How well do first-principles methods describe MnTe2 (Pa-3)?

Volume
- calculated, MACE-MPA-0 (machine-learned potential): 25.01 Å³/atom
- calculated, PET-OMat-S (machine-learned potential): 21.45 Å³/atom
- calculated, rev-vdW-DF2: 23.95 Å³/atom
- calculated, GGA-PBE: 24.85 Å³/atom
- experiment: 27.89 Å³/atom (diffraction)

Lattice constant a
- calculated, GGA-PBE: 6.681 Å
- calculated, rev-vdW-DF2: 6.599 Å
- experiment: 6.957 Å (cubic)
- experiment: 6.952 Å (pyrite type)
- experiment: 6.943 Å
- experiment: 6.95 Å (C2 (pyrite type), diffraction)

Bulk modulus
- calculated, GGA-PBE: 46.82 GPa
- calculated, PET-OMat-S (machine-learned potential): 63.3 GPa
- experiment: 32.4 GPa (pyrite)
- experiment: 34.6 GPa (high-pressure neutron powder diffraction)